{"compound": "K2HfBr6", "space_group": "C2/m", "system": "on the lattice of Tl2HfBr6", "method": "DFT-r2SCAN", "ε(0)": 8}
{"compound": "ZnK2GeCl6", "space_group": "No. 146", "method": "DFT-PBEsol", "ε(0)": 6}
{"compound": "tetragonal scheelite BiVO4", "space_group": "I41/a", "method": "DFT-r2SCAN", "remark": "doubtful: two programs disagree under PBEsol", "ε(0)": 75, "experimental value": "BiVO4 (C2/c): static permittivity = 68 (polycrystal, microwave measurement at 5 GHz)"}
{"compound": "CsRb2I3", "space_group": "P-3m1", "method": "N12", "ε(0)": 6}
{"compound": "GaSc2In3N6", "space_group": "P3m1", "method": "DFT-PBEsol", "ε(0)": 47}
{"compound": "Na2AsPS4", "space_group": "P1", "system": "+2% uniaxial strain along [001]", "method": "DFT-r2SCAN", "ε(0)": 7}
{"compound": "GaAl3In2P6", "space_group": "No. 1", "method": "DFT-r2SCAN", "ε(0)": 11}
{"compound": "GaNaCs2H6", "space_group": "No. 225", "method": "DFT-r2SCAN", "ε(0)": 11}
{"compound": "BaSiS3", "space_group": "No. 12", "method": "DFT-PBEsol", "ε(0)": 14}
{"compound": "SnCaF6", "space_group": "No. 149", "method": "r²SCAN+D3(BJ)", "ε(0)": 5}
{"compound": "SrBa2Cl6", "space_group": "No. 189", "system": "+4.5% shear strain between [1-100] and [0001]", "method": "DFT-r2SCAN", "ε(0)": 10}
{"compound": "Ca4Na4AsP3", "space_group": "No. 215", "method": "DFT-PBEsol", "ε(0)": 10}